DFT results

| crystal | symmetry | case | method | volume [Å^3/atom] | experiment |
|---|---|---|---|---|---|
| Ti₆CN₅ | P2/m, no. 10 | ε_[010] = -1.5%, uniaxial | GFN1-xTB (tight binding) | 9.3 | - |
| cubic strontium hafnium oxide | - | under 9 GPa | SevenNet-0+D3(BJ) (machine-learned potential) | 13.3 | - |
| IrPtGeSi | Pm, no. 6 | (001) in-plane biaxial strain of +3.6% | PET-OMAD-S (machine-learned potential) | 15.6 | - |
| InGa3Sb4 | Amm2 | at 4 GPa | PET-OMat-S (machine-learned potential) | 29.2 | - |
| PdPtSe4O10 | P-1 | +0.8% uniaxial strain along [001] | rVV10 | 14.9 | - |
| zirconium platinum sulfide ZrPtS₄ | C2/m, no. 12 | - | PBE+D3(BJ) | 20.3 | - |
| W2C | P-31m | - | PET-OMAD-S (machine-learned potential) | 12.4 | - |
| TaOS | Pmn2₁, no. 31 | under 6 GPa | PET-OMat-S (machine-learned potential) | 15.0 | - |
| HfTi3O8 | P2 | +2% biaxial strain in the (001) plane | PBEsol | 10.9 | - |
| scandium gallium oxide ScGaO₃ | C2/m, no. 12 | - | PBEsol | 11.8 | - |
| Nb4AlN3 | P63/mmc | - | SevenNet-l3i5 (machine-learned potential) | 12.8 | - |
| cobalt nickel silicide CoNi₂Si₆ | Immm, no. 71 | ε_[100] = +3%, uniaxial | PBEsol | 12.9 | - |
| Au₂HgSiTe₄ | I-42m, no. 121 | - | r²SCAN | 30.9 | - |
| hexagonal cadmium monosulfide | - | (0001) in-plane biaxial strain of +0.8% | LDA | 23.9 | unstrained CdS (P63mc): volume 25.12 Å³/atom (diffraction) |
| Mg2Te3O8 | C2/c | - | PBEsol | 14.4 | - |
| K₂AgSbBr₆ | Fm-3m, no. 225 | under 1 GPa | PBEsol | 32.3 | - |